DFT results

Formula, Space group, Case, Method, Result, measured
tetragonal CClN, #107, -, vdW-DF3-opt1, theoretical smallest direct gap 5.104 eV, -
rhombohedral ZnCd3SeTe3, #160, -, DFT-r2SCAN, theoretical smallest direct gap 0.573 eV, -
trigonal Hf2SnSSe5, #156, (0001)-plane biaxial strain: +1%, r2SCAN+D3(BJ), theoretical smallest direct gap 1.429 eV, -
Ba2CaWO6, C2/m, -, DD-RSH-CAM, theoretical smallest direct gap 5.413 eV, "Ba2CaWO6 (I4/m): optical gap = 3.6 eV (at room temperature, from the onset of optical absorption)"
Al4NPAs2, P-4m2, -, DFT-r2SCAN, theoretical smallest direct gap 1.114 eV, -
rhombohedral Ga2TeS, #160, "uniaxially strained by -3% along [1-100], zero transverse strain", HSE06+D3, "theoretical smallest direct gap 1.256 eV; energy relative to the unstrained cell 7.147 meV/atom; uniaxial stress, positive in tension -2.827 GPa", -
orthorhombic CdTeMoO6, #18, -, r2SCAN+rVV10, theoretical smallest direct gap 3.540 eV, "CdTeMoO6 (tetragonal, P-421m): band gap = 3.59 eV"
monoclinic SrAuO2, #12, -1.5% [010] uniaxial strain, DFT-PBEsol, theoretical smallest direct gap 1.707 eV, -